Sr2SnO4 (P2_1/c, no. 14), +1.6% uniaxial strain along [010]; optB88-vdW; calculated energy gap 2.50 eV [measured: unstrained Sr2SnO4 (Cmce): optical gap 4.6 eV (roughly, at an unstated temperature, by optical absorption)]
TaPt2Se3Te3 (Cm, no. 8); r²SCAN+D3(BJ)-ATM+SOC (remark: doubtful: it includes the strain energy of another functional's geometry); heat of formation -0.40 eV/atom
HgMg4Se2Te3 (R3m, no. 160); HSE06; calculated energy gap 1.59 eV
Zr4Au4AlGa3 (P-43m, no. 215); HSE06; lattice parameter along the a axis 6.262 Å; crystal density 9.392 g cm⁻³; average nearest-neighbor distance 2.706 Å; shortest Zr–X distance (X in the first shell) 2.706 Å; longest Zr–X distance (X = first-shell neighbor) 2.730 Å
GdWO4 (Cmmm, no. 65); MACE-MPA-0 (machine-learned potential); Hill shear modulus 63.45 GPa; Young's modulus E in the Hill approximation 167.9 GPa; ν_H 0.323; longitudinal wave speed c_L in a polycrystal 5.507 km s⁻¹; polycrystalline shear wave velocity 2.815 km s⁻¹; θ_D from the mean sound velocity 389.6 K
Si (Ia-3, no. 206), +1.2% uniaxial strain along [001]; HISS; mean atomic volume 18.2 Å³/atom [measured: unstrained Si (Ia-3): volume 18.26 Å³/atom (diffraction)]
PbHg3TeSe3 (Cm, no. 8); PET-OMat-S+D3(BJ) (machine-learned potential); K_0 31 GPa
Na5AuCl4 (C2/m, no. 12); HSE06; average nearest-neighbor distance at the 6-coordinate Na site 2.873 Å
Mn2Au4Ni3 (C2/m, no. 12); PBEsol+DMFT; calculated energy gap 0.00 eV
Co4Cu (I4/m); MACE-MPA-0 (machine-learned potential); lowest Γ-point phonon frequency excluding acoustic modes (imaginary reported as negative) 161.6 1/cm
perovskite-type Mn4C; r²SCAN; net magnetic moment μ 2.46 μB/atom
VCoGe2 (P4/nmm, no. 129), -0.5% biaxial strain in the (001) plane; PBEsol; DOS within ~0.2 eV of E_F 0.751 states/eV per atom; E_strain 0.691 meV per atom; average in-plane stress (σ_xx + σ_yy)/2 (tensile > 0) -1.661 GPa
PdPtBi2O8 (P2/m, no. 10), +1% biaxial strain in the (100) plane; vdW-DF2; DOS within ~0.4 eV of E_F 0.411 states/eV per atom
RbMnP (P4/nmm, no. 129); rev-vdW-DF2+SOC; magnitude of the largest atomic orbital magnetic moment 0.006 μ_B
Mg2In3MnS8 (R-3m, no. 166); HSE06; maximum local spin moment 4.191 μ_B
Na3Tl3Ga2N6 (P-6), on the lattice of Na3In3Ga2N6; PBEsol; DOS within ~0.4 eV of E_F 0.503 states/eV per atom